Simulation summary

Calculations on the ordered AlP0.4As0.6 (100) surface [I-4m2] (7.9-Å-thick slab) with DFT-LDA yield an electron affinity of 4.57 eV.

Calculations on the Al4SiO8 (001) surface [C2/m] (22.1-Å-thick slab) with GGA-PBEsol yield an electron affinity of 3.98 eV.

Calculations on a 2D sheet of GePtS2Se2 [P2/m] (2 layers thick) with r²SCAN+rVV10 yield an electron affinity of 4.94 eV.

With SCAN, we obtain for the SnGe2N4 (010) surface [P21/m] (6.4-Å-thick slab) an electron affinity of 5.37 eV.

Calculations on the AlB2P3 (11-20) surface [P3m1] (3.4-Å-thick slab) with HSEsol yield an electron affinity of 3.88 eV.

Calculations on the ordered Mg0.5Zn0.5Se (11-20) surface [R3m] (16.6-Å-thick slab) with HSE06@PBE yield an electron affinity of 3.74 eV.

With HSE, we obtain for the (110) surface of HgTe [F-43m] (11.8 Å film) an electron affinity of 4.45 eV. When HgTe (F-43m) is measured, the electron affinity is 5.5 eV.

With WC, we obtain for the zinc-blende cadmium selenide (110) surface (6.6-Å-thick slab) an electron affinity of 4.21 eV. In the lab, CdSe (P63mc) shows an electron affinity of 4.95 eV (approximate value).

Calculations on a sheet of InGaSe2 [R3m] (1 layer) with revTPSS (remark: doubtful) yield an electron affinity of 4.18 eV.

Calculations on the ordered Sn0.25Ge0.75 (11-20) surface [R3m] (H-passivated thin film, t = 8.5 Å) with r²SCAN+D3(BJ)-ATM yield an electron affinity of 3.75 eV.

Calculations on the (10-10) surface of Tl2As2TiS6 [P-3] (17.2 Å film) with GGA-PBE yield an electron affinity of 4.30 eV.

With GGA-PBEsol, we obtain for a 2D sheet of Hf3SeS5 an electron affinity of 5.17 eV.

Calculations on the (10-10) surface of wurtzite InN [P63mc] (15.3 Å film) with DFT-LDA yield an electron affinity of 5.10 eV. As measured, InN (P63mc) has an electron affinity of 5.8 eV (approximate).

Calculations on the (11-20) surface of In2PAs [R3m] (4.3 Å film) with HSE yield an electron affinity of 3.29 eV.

Calculations on the rock-salt cesium iodide (001) surface (7.6-Å-thick slab) with GGA-PBE yield an electron affinity of 1.43 eV. Experiment gives CsI (Pm-3m) an electron affinity of 0.1 eV.

Calculations on the AlNaK2As2 (010) surface [Ibam] (15.1-Å-thick slab) with r²SCAN yield an electron affinity of 0.89 eV.

Calculations on a 2D sheet of γ-indium monoselenide (1 monolayer) with rev-vdW-DF2 yield an electron affinity of 4.65 eV. In experiments on InSe (layered, R3m), the electron affinity is 4.45 eV (few layers).

With r²SCAN+rVV10, we obtain for the Y3LaO6 (11-20) surface [P3m1] (7.4-Å-thick slab) an electron affinity of 1.22 eV.

With r²SCAN, we obtain for the ordered Sn0.5Ge0.5Te (010) surface [Cm] (4.3-Å-thick slab) an electron affinity of 3.85 eV.

Calculations on the (10-10) facet of greenockite (cadmium sulfide) (7.2-Å-thick slab) with PBE+D3(BJ) yield an electron affinity of 4.26 eV. In experiments on CdS (P63mc), the electron affinity is 4.5 eV (approximate value).

With PBEsol+D3(BJ), we obtain for a 2D sheet of BiSbSeTe2 [R3m] (3 layers thick) (remark: doubtful) an electron affinity of 4.51 eV.

With GGA-PBE, we obtain for the (110) surface of zinc-blende GaP [F-43m] (3.9 Å film) an electron affinity of 3.73 eV. In the lab, it shows an electron affinity of 3.74 eV ((110) face, photoemission ionisation energy less the band gap).

With DFT-LDA, we obtain for the (001) surface of diamond cubic Si [Fd-3m] (4.1 Å film, hydrogen-capped) an electron affinity of 3.65 eV.

With LAK, we obtain for the (110) surface of chalcopyrite AgInSe2 [I-42d] (4.4 Å film) an electron affinity of 3.89 eV.

With r²SCAN+rVV10, we obtain for a sheet of SnPt2S6 [C2/m] (2 layers) an electron affinity of 4.87 eV.

Calculations on the RbK2Cl3 (110) surface [I4/mmm] (9.5-Å-thick slab) with HSE06@PBE yield an electron affinity of 1.00 eV.

With GGA-PBE, we obtain for the (11-20) surface of MgScGaO4 [R3m] (6.6 Å film) an electron affinity of 2.71 eV.

Calculations on a 2D sheet of ordered GaTe0.5S0.5 with HSE03 (remark: doubtful) yield an electron affinity of 4.39 eV.

With HSE06@PBE, we obtain for the rock-salt sodium hydride (001) surface (12.0-Å-thick slab) an electron affinity of 0.80 eV.

With DFT-LDA, we obtain for a 2D sheet of GeSb2SeTe3 (remark: doubtful) an electron affinity of 4.34 eV.

Calculations on a sheet of InSbSTe2 [R3m] (2 layers) with HSE06@PBE (remark: doubtful) yield an electron affinity of 4.76 eV.

Calculations on the rutile germanium dioxide (100) surface [P42/mnm] (4.4-Å-thick slab) with DFT-LDA yield an electron affinity of 6.26 eV.